[PET-OMAD-S (machine-learned potential)] anhydrous magnesium chloride (#58): volume = 21.4 Å³ per atom [measured: MgCl2 (P-3m1): volume = 22.68 Å³/atom (diffraction)]
[PBEsol] Li8HfO6 (R-3): volume = 8.9 Å³ per atom
[WC] Nb2WMo (Pmm2), at 8 GPa: volume = 16.0 Å³ per atom
[LDA] boron monophosphide (#194): volume = 15.4 Å³ per atom [measured: BP (F-43m): volume = 11.68 Å³/atom (diffraction)]
[PBEsol] AuInMn3O8 (#8): volume = 11.0 Å³ per atom
[GFN1-xTB (tight binding)] NbS4W (#8), uniaxial strain ∥ [001]: +1.6%: volume = 16.5 Å³ per atom
[PET-OMat-S (machine-learned potential)] CGeSn (#156): volume = 19.1 Å³ per atom
[PBEsol] zirconium monosulfide (#129): volume = 17.3 Å³ per atom [measured: volume = 19.88 Å³/atom (diffraction)]
[rSCAN] Al4CoNi3 (#123), at a pressure of 6 GPa: volume = 11.2 Å³ per atom
[LDA] Ag3Sb (#25), uniaxial strain ∥ [100]: +0.8%: volume = 18.3 Å³ per atom [measured: unstrained Ag3Sb (Pmm2): volume = 18.69 Å³/atom (diffraction)]
[PBEsol] FeLaNi4 (#187), +1.5% equibiaxial strain in (0001): volume = 14.2 Å³ per atom
[SevenNet-0 (machine-learned potential)] AsClLaRb (#160), -0.5% equibiaxial strain in (0001): volume = 34.1 Å³ per atom